Simulation summary

At the r2SCAN level, CPbSeSi (R3m, #160) (at 2 GPa) shows a lattice parameter a of 3.621 Å, a lattice constant c of 23.97 Å, a D_calc of 5.972 g/cm^3 and a nearest-neighbor distance averaged over all atoms of 2.056 Å. At the PET-OMat-S (machine-learned potential) level, TiNbGe2 (titanium niobium germanide) (Cmmm, #65) (applied [010]–[001] shear of +2.4%) shows an E(ε) − E(0) of 0.653 meV/atom and a tangential stress of 0.467 GPa. According to revPBE+D3(BJ), chalcopyrite CuGaSe2 (I-42d, #122) has a calculated band gap Eg of 0.25 eV. Measurements on CuGaSe2 (I-42d) find a band gap of 1.68 eV (bulk). At the rev-vdW-DF2 level, Nb2WMoS8 (Pmm2) (remark: doubtful: the average over energy may be far from the value at the Fermi level itself, and can even change the other way) shows a density of states N(E) averaged over approximately EF ± 0.4 eV of 0.444 states/eV per atom. At the LDA level, NbReSSe3 (P3m1, #156) shows a density of states N(E) averaged over approximately EF ± 0.2 eV of 0.766 states/eV per atom and a largest local magnetic moment (spin contribution) of 0.000 μB. According to HSE06@PBE, AlAs (aluminum arsenide) (-3% biaxial strain parallel to (110)) has a calculated Eg (direct) of 2.795 eV. Experimentally, unstrained AlAs (zincblende, F-43m) has a smallest direct gap of 3.03 eV (300 K, excitonic gap, photoluminescence). According to PBE, hcp Y (P6_3/mmc, #194) (-1.2% biaxial strain parallel to (0001)) has a volume of 32.4 Å3/atom. Experimentally, unstrained Y (P63/mmc) has a volume of 33.01 Å³/atom (diffraction). At the PET-OMat-S (machine-learned potential) level, A7 Sb (at 4.5 GPa) shows a lowest ω_opt(Γ) (< 0 if imaginary) of 86.42 cm-1.